[r2SCAN+U] MnLa₂SrO₆ (P2₁/c) (remark: the magnetic order is undecided): largest atomic moment = 2.59 μB, magnetisation = 0.26 T
[DFT-r2SCAN] Al₂FeMn (I-4m2): largest atomic moment = 3.10 μB, magnetisation = 1.17 T, size of the spin polarisation at Fermi level = 62 %, lead of parallel spins over the best other order = 63 meV per magnetic atom; vs expt.: Al2FeMn (alloy, Pm-3m): saturation moment per atom = 0.44 μB (2 K, SQUID)
[r2SCAN+U] Mo₃MgO₆ (Pc): largest atomic moment = 1.68 μB, magnetisation = 0.00 T, lead of parallel spins over the best other order = -78 meV per magnetic atom
[r2SCAN+rVV10] Cu3SnO4 (P1): largest atomic moment = 0.60 μB, magnetisation = 0.00 T, size of the spin polarisation at Fermi level = 0.00 %, lead of parallel spins over the best other order = -55 meV per magnetic atom
[r2SCAN+U] CuPdO2 (I41/amd): largest atomic moment = 0.60 μB, magnetisation = 0.00 T, lead of parallel spins over the best other order = -14 meV per magnetic atom
[r2SCAN+rVV10] Mg₂FeO₅H₂ (P6₃/mmc): largest atomic moment = 2.85 μB, magnetisation = 0.00 T, lead of parallel spins over the best other order = -186 meV per magnetic atom
[r2SCAN+U] NbNiYO₅ (P-1): largest atomic moment = 1.65 μB, magnetisation = 0.00 T, lead of parallel spins over the best other order = -59 meV per magnetic atom
[DFT-PBEsol] Rh₅Ni₂LaB₂ (Cmmm) (remark: the magnetic order is undecided): largest atomic moment = 0.45 μB, magnetisation = 0.00 T, size of the spin polarisation at Fermi level = 0.00 %, lead of parallel spins over the best other order = -1 meV per magnetic atom